Computed values

| crystal | symmetry | system | lab value | theory | remark | result |
|---|---|---|---|---|---|---|
| Al$_3$PS$_3$ | Cc, #9 | - | - | DFT-HSE06 | - | computed minimum vertical gap between the valence and conduction bands 3.01 eV |
| Ac$_2$NiO$_4$ | Immm, #71 | - | - | r2SCAN+U+rVV10 | - | formation energy -2.88 eV atom⁻¹ |
| K$_2$CuVSe$_4$ | Fddd, #70 | - | volume = 27.39 Å³/atom (293 K, diffraction) | DFT-PBE | - | V/N 28.8 Å³ per atom |
| TiPtSi | F-43m | - | - | DFT-r2SCAN | - | volumetric mass density 8.91 g/cm3; energy relative to competing phases 12 meV per atom; cohesion energy 6.07 eV atom⁻¹ |
| SrSnS$_2$ | Cc, #9 | - | - | DFT-HSE06 | - | computed band gap 1.21 eV |
| U$_3$Rh$_4$Ge$_4$ | Cm, #8 | - | - | DFT-r2SCAN | - | V/N 19.9 Å³ per atom |
| RbAlF$_4$ | P4/mmm, #123 | - | - | r2SCAN+rVV10 | - | formation energy -3.69 eV atom⁻¹ |
| EuCuSi | Pnma | - | - | DFT-r2SCAN | - | volumetric mass density 7.05 g/cm3; energy relative to competing phases 36 meV per atom; cohesion energy 4.03 eV atom⁻¹; Fermi-level density of states 0.93 per eV per atom |
| La$_2$Fe$_5$Co$_9$Zn$_3$ | R3m, #160 | - | - | DFT-r2SCAN | - | largest atomic magnetic moment 2.94 Bohr magnetons; net magnetization 1.16 T; abs((N_↑ − N_↓)/(N_↑ + N_↓)) at E$_F$ 54 %; min(E$_{non}$-FM) − E$_{FM}$ 72 meV per magnetic atom |
| MnRuF$_8$ | C222$_1$, #20 | - | - | r2SCAN+U | the magnetic order is undecided | largest atomic magnetic moment 3.10 Bohr magnetons; net magnetization 0.08 T; min(E$_{non}$-FM) − E$_{FM}$ -36 meV per magnetic atom |
| AgAlSi$_2$P$_4$ | I$\bar{4}$2m, #121 | - | - | HSEsol | - | V/N 19.2 Å³ per atom |
| NaBiO$_2$ | C2/c, #15 | gap: HSE06, wavelength: 589, thickness: 500 | - | HSE06 (with PBE's spin-orbit coupling added) | - | computed E$_g$^dir − E$_g$ (with SOC) 0.01 eV |
| AlSb | F-43m | - | formation enthalpy = -50.4 kJ/mol (298 K) | DFT-r2SCAN | - | formation energy -0.27 eV atom⁻¹ |
| YWC$_2$ (101) | Pnma, #62 | - | - | DFT-r2SCAN | - | work function φ 2.70 eV |
| Sm2AcV3O12 | I41/amd | - | - | DFT-r2SCAN | - | formation energy -3.27 eV atom⁻¹ |
| SCl$_4$ | P2/c, #13 | - | - | r2SCAN+D4 | - | V/N 27.4 Å³ per atom |